Calculated properties

Measurements on BeAl2O4 (Pnma) find a volume of 8.16 Å³/atom (diffraction). olivine-type BeAl2O4 was studied in BLYP, where its volume per atom equals 8.5 Å^3/atom. In experiments on TlAsSe2 (P21/c), the volume is 27.29 Å³/atom (293 K, diffraction). TlAsSe2 (space group P2_1/c, #14) was studied in optB88-vdW, where its volume per atom equals 28.5 Å^3/atom. When RbTiO(AsO4) (Pna21) is measured, the volume is 14.90 Å³/atom (295 K, diffraction). KTP-type RbTiO(AsO4) was studied in r²SCANh, where its volume per atom equals 14.8 Å^3/atom. When Sr2YTaO6 (P21/c) is measured, the volume is 14.04 Å³/atom (293 K, diffraction). double perovskite Sr2YTaO6 was studied in r²SCAN+D3, where its volume per atom equals 14.0 Å^3/atom. When KV2O4(IO3)3 (Ima2) is measured, the volume is 15.30 Å³/atom (293 K, diffraction). KV2O4(IO3)3 (space group Ima2) was studied in revTPSS, where its volume per atom equals 15.1 Å^3/atom. Experimentally, YTiO3 (Pnma) has a volume of 11.47 Å³/atom (127 K, diffraction). Within MS2, perovskite YTiO3 (space group Pnma) is found to have a volume per atom of 11.5 Å^3/atom. As measured, VMoO5 (P4/n) has a volume of 13.30 Å³/atom (diffraction). VMoO5 (space group P4/n) was studied in LAK, where its volume per atom equals 13.5 Å^3/atom. mixed-valence perovskite CsAuBr3 was studied in AM05, where its volume per atom equals 35.4 Å^3/atom. Experimentally, KSb (P21/c) has a volume of 37.39 Å³/atom (diffraction). Within HSE06, KSb (space group P21/c) is found to have a volume per atom of 38.8 Å^3/atom. In the lab, Cu2ZnGeSe4 (I-42m) shows a volume of 21.73 Å³/atom (diffraction). Within RPBE, stannite-type Cu2ZnGeSe4 is found to have a volume per atom of 23.5 Å^3/atom. beta-HfB2O5 was studied in PBE+D3, where its volume per atom equals 8.6 Å^3/atom. Measurements on LuFeO3 (Pnma) find a volume of 10.94 Å³/atom (diffraction). orthorhombic LuFeO3 was studied in BLYP, where its volume per atom equals 11.5 Å^3/atom. Experiment gives TlI (Pm-3m) a volume of 36.99 Å³/atom (diffraction). cubic TlI was studied in revTPSS, where its volume per atom equals 37.0 Å^3/atom. Experiment gives K2Hg3Sn2S8 (Aea2) a volume of 27.20 Å³/atom (293 K, diffraction). K2Hg3Sn2S8 (space group Aea2, #41) was studied in RPBE, where its volume per atom equals 33.4 Å^3/atom. Experiment gives Ca4LaO(BO3)3 (Cm) a volume of 13.01 Å³/atom (diffraction). Within SCAN, Ca4LaO(BO3)3 (space group Cm, #8) is found to have a volume per atom of 12.8 Å^3/atom. In experiments on GaF3 (R-3c), the volume is 11.77 Å³/atom (293 K, diffraction). Within LAK, rhombohedral GaF3 is found to have a volume per atom of 11.6 Å^3/atom. Experiment gives Fe2MnSi (Fm-3m) a volume of 10.92 Å³/atom (diffraction). Within revPBE, full-Heusler Fe2MnSi is found to have a volume per atom of 11.1 Å^3/atom. As measured, IrSn2 (Fm-3m) has a volume of 21.22 Å³/atom (diffraction). Within rev-vdW-DF2, IrSn2 (space group Fm-3m, #225) is found to have a volume per atom of 21.9 Å^3/atom. Measurements on Rb4Ge(P2S6)2 (C2/c) find a volume of 27.35 Å³/atom (293 K, diffraction). Rb4Ge(P2S6)2 (space group C2/c) was studied in rev-vdW-DF2, where its volume per atom equals 26.9 Å^3/atom. Measurements on KO2 (I4/mmm) find a volume of 18.16 Å³/atom (diffraction). tetragonal KO2 (space group I4/mmm) was studied in PBE, where its volume per atom equals 17.7 Å^3/atom. Within BEEF-vdW, Pr3Ga3Ge2O10S3 (space group P-62c) is found to have a volume per atom of 16.2 Å^3/atom. Pd2ZrSn (space group Fm-3m) was studied in MACE-MPA-0 (a learned potential that was trained on PBE), at its own relaxed structure and not DFT's, where its volume per atom equals 18.2 Å^3/atom. Experiment gives ZnAl2O4 (Fd-3m) a volume of 9.44 Å³/atom (diffraction). Within PBE+D3, gahnite (ZnAl2O4) is found to have a volume per atom of 9.6 Å^3/atom. Within BLYP, Rb3Ti3O(PO4)3(P2O7) (space group Pca2_1, #29) is found to have a volume per atom of 14.8 Å^3/atom. In experiments on Pb2O3 (P21/c), the volume is 15.28 Å³/atom (diffraction). Within PBE, Pb2O3 (space group P2_1/c, #14) is found to have a volume per atom of 16.3 Å^3/atom. Experiment gives RbF (Fm-3m) a volume of 22.43 Å³/atom (diffraction). rocksalt RbF (space group Fm-3m, #225) was studied in revPBE, where its volume per atom equals 25.6 Å^3/atom. Experiment gives In2Te3 (F-43m) a volume of 35.18 Å³/atom (diffraction). Within BLYP, In2Te3 (space group Imm2, #44) is found to have a volume per atom of 42.9 Å^3/atom. As measured, LaNi12B6 (Cmc21) has a volume of 10.37 Å³/atom (diffraction). LaNi12B6 (space group Cmc2_1, #36) was studied in optB88-vdW, where its volume per atom equals 10.4 Å^3/atom. In the lab, Ag3VO4 (C2/c) shows a volume of 14.55 Å³/atom (153 K, diffraction). Within PBEsol, Ag3VO4 (space group C2/c, #15) is found to have a volume per atom of 14.0 Å^3/atom. When HgCl (I4/mmm) is measured, the volume is 27.35 Å³/atom (diffraction). calomel (HgCl) was studied in LDA, where its volume per atom equals 24.9 Å^3/atom. Experimentally, GdSi (Pnma) has a volume of 22.12 Å³/atom (diffraction). Within revPBE+D3, GdSi (space group Pnma) is found to have a volume per atom of 21.1 Å^3/atom. In the lab, K2Te (Fm-3m) shows a volume of 45.15 Å³/atom (diffraction). K2Te (space group Fm-3m, #225) was studied in rev-vdW-DF2, where its volume per atom equals 44.8 Å^3/atom.